Simulation summary

Au$_2$In (Fd-3m, #227); PET-OMat-S (machine-learned potential); atomic volume 20.9 Å^3/atom
GeSi$_5$ (I-4m2, #119), -2.4% uniaxial strain along [001]; r²SCAN; atomic volume 20.3 Å^3/atom
CrAs2 (P63/mmc); r²SCAN; atomic volume 17.2 Å^3/atom
AlBP$_2$ (P3m1, #156), at 3 GPa; PBEsol; atomic volume 15.4 Å^3/atom
ordered SrS$_{0.5}$Se$_{0.5}$ (P4/mmm, #123); PBEsol; atomic volume 28.2 Å^3/atom
CrCdInF6 (P312); HSE06; atomic volume 17.9 Å^3/atom
ClLi$_4$N (R-3m, #166); LDA; atomic volume 11.9 Å^3/atom
C49 HfSi$_2$, +1% biaxial strain in the (010) plane; r²SCAN; atomic volume 16.4 Å^3/atom [measured: unstrained HfSi2 (Cmcm): volume 16.23 Å³/atom (diffraction)]
C$_3$Si$_4$Sn$_3$ (Cm, #8); PBEsol; atomic volume 16.3 Å^3/atom
Ag$_2$O$_3$ (Fdd2, #43); r²SCAN; atomic volume 12.5 Å^3/atom [measured: volume 12.36 Å³/atom (diffraction)]
CaCuPtSi2 (I-4m2), +1.2% biaxial strain in the (001) plane; rVV10; atomic volume 17.6 Å^3/atom
CuLaTe (P4/nmm, #129); PBEsol; atomic volume 26.2 Å^3/atom
At$_4$Cl$_3$FMg$_4$ (I-42m, #121); HSE06+D3; atomic volume 27.8 Å^3/atom
C$_2$Ta (P6/mmm, #191); rev-vdW-DF2; atomic volume 9.0 Å^3/atom
AlGa$_2$N$_2$Sb (P3m1, #156); r²SCAN; atomic volume 16.4 Å^3/atom
LaIrGe2Si (I4mm); PBEsol; atomic volume 18.9 Å^3/atom
ordered Ga$_{0.5}$Al$_{0.5}$As$_{0.5}$Sb$_{0.5}$ (R3m, #160), -3% biaxial strain in the (0001) plane; r²SCAN; atomic volume 24.9 Å^3/atom
MoS$_6$Zr$_2$ (C2/m, #12); rVV10; atomic volume 21.6 Å^3/atom
orthorhombic perovskite KNbO$_3$, -2.4% biaxial strain in the (001) plane; WC; atomic volume 12.5 Å^3/atom [measured: unstrained KNbO3 (Amm2): volume 12.94 Å³/atom (diffraction)]
GaBAs2 (R3m), at 5 GPa; r2SCAN+D3(BJ); atomic volume 17.1 Å^3/atom
AlCoCu (I4mm, #107); HSE06; atomic volume 11.7 Å^3/atom
Li$_2$PRbSSe$_3$ (Cm, #8); r2SCAN+D4; atomic volume 24.7 Å^3/atom
AuLaO2 (P21/m); r²SCAN; atomic volume 19.0 Å^3/atom
Ag$_4$AlTi (Cmmm, #65); r²SCAN; atomic volume 16.5 Å^3/atom
antifluorite Li$_2$Te (Fm-3m, #225), -0.5% biaxial strain in the (001) plane; PBEsol+D3(BJ); atomic volume 21.0 Å^3/atom [measured: unstrained Li2Te (Fm-3m): volume 22.93 Å³/atom (diffraction)]
Bi2Te3 (R-3c); r2SCAN+D4; atomic volume 37.9 Å^3/atom [measured: Bi2Te3 (R-3m): volume 33.87 Å³/atom (diffraction)]
SSe$_2$Zr$_3$ (R32, #155); LDA; atomic volume 18.4 Å^3/atom
F$_2$InTl (Imma, #74); r2SCAN+rVV10; atomic volume 19.7 Å^3/atom
ordered LiGeAs$_{0.5}$P$_{0.5}$ (Pm, #6); PET-OMat-S (machine-learned potential); atomic volume 19.5 Å^3/atom
AuLaYZn (P4mm, #99); LAK; atomic volume 26.1 Å^3/atom
IrSnTe4 (C2/m), +4.5% uniaxial strain along [001]; r²SCAN; atomic volume 29.0 Å^3/atom
Pd$_7$Y (Fm-3m, #225); HSE12; atomic volume 16.0 Å^3/atom